Simulation summary

| compound | space group | case | theory | remark | theoretical E_gap [eV] | expt. |
|---|---|---|---|---|---|---|
| SnTe | No. 131 | constrained to the PtTe lattice | HSE06 hybrid DFT | - | 0.0 | SnTe (phase not stated): band gap 0.3 eV (8e+20 carriers per cm³, 4.2 K, p-type, tunnelling) |
| In2Ga3N3As2 | No. 160 | - | HSE06 hybrid DFT | - | 0.0 | - |
| Al4CN2O | I-42m | - | DD-r2SCANH | - | 3.7 | - |
| K2CdSnS4 | No. 5 | - | HSE06 hybrid DFT | - | 3.0 | K2CdSnS4 (monoclinic): band gap 2.2 eV |
| NaAgSeTe2 | No. 15 | - | HSE06 hybrid DFT | - | 0.5 | - |
| ZrNiP | No. 194 | - | DFT (PBEsol) | - | 0.0 | - |
| Ti2W3 | No. 166 | - | HSE06 hybrid DFT | - | 0.0 | - |
| LaAlPb | No. 109 | constrained to the LaAlGe lattice | HSEsol | - | 0.0 | - |
| AgCd2AlS4 | No. 121 | - | DD-r2SCANH | - | 3.0 | - |
| ScPd4CuGa2 | No. 123 | - | r2SCAN meta-GGA | - | 0.0 | - |
| In7As2Sb5 | R3m | -0.75% uniaxial strain along [11-20] | DFT-LDA | - | 0.0 | - |
| Nb2Ru6B | Fm-3m | - | HSE12 | - | 0.0 | - |
| LaAgCdSb2 | No. 156 | +3% [11-20]/[1-100] shear strain | r2SCAN meta-GGA | - | 0.4 | - |
| Cd5HgSe6 | P31m | - | SOGGA11-X | - | 2.9 | - |
| GeS2 | P42/nmc | +3.6% shear strain between [100] and [001] | DD-RSH-CAM | - | 2.8 | unstrained GeS2 (phase not stated): band gap 3.4 eV |
| TaRhZn2 | P4mm | - | r2SCAN+SOC | - | 0.0 | - |
| Sc2SSeH2 | No. 164 | - | SCAN | - | 1.3 | - |
| AlLaSn | No. 139 | - | DFT (PBEsol) | - | 0.0 | - |
| Sn5S2Se3 | No. 139 | constrained to the Pb5S2Se3 lattice | HSE06 hybrid DFT | doubtful: the cells may differ in a second way, such as a distortion that only some of them made, so their differences needn't come from the stated change | 0.3 | - |
| YScAlN3 | C2/m | - | DFT-LDA | - | 0.3 | - |
| Z-phase TaCrN | - | biaxially strained by -0.5% in the (100) plane | HISS | - | 0.0 | - |
| Heusler TiCu2Al | - | +3% axial strain in the [110] direction | HSE06 hybrid DFT | - | 0.0 | - |
| GaAl3N4 | No. 38 | -1% axial strain in the [100] direction | DD-RSH-CAM | - | 5.2 | Al0.75Ga0.25N (alloy, wurtzite, P63mc): band gap 5.25 eV (film, 300 K, deep-UV photoluminescence) |
| Cd4Pb2SSe5 | P3m1 | on the lattice of Cd4Hg2SSe5 | PBE0+SOC | - | 1.7 | - |
| HfVW2 | Cmmm | - | HSE06 hybrid DFT | - | 0.0 | - |
| MgIn2Se4 | I-42m | +0.8% biaxial strain in the (110) plane | TASK | - | 2.3 | - |
| PdCu4Sb | No. 216 | - | r2SCAN-L | - | 0.0 | - |
| Hf3MoN4 | No. 25 | - | HSE06 hybrid DFT | - | 0.0 | - |
| ZrPd2Au | No. 139 | external pressure of 5 GPa | HISS+SOC | - | 0.0 | - |
| MgZnS2 | P3m1 | at 2 GPa | HSE06 hybrid DFT | - | 3.7 | - |
| AlGa3P2Sb2 | C2 | -3% biaxial strain in the (100) plane, other dimensions held | GLLB-SC | - | 1.7 | - |
| monoclinic HfO2 | P21/c | -2.4% uniaxial strain along [100] | PBE0 | - | 6.5 | unstrained HfO2 (monoclinic, P21/c): band gap 5.8 eV |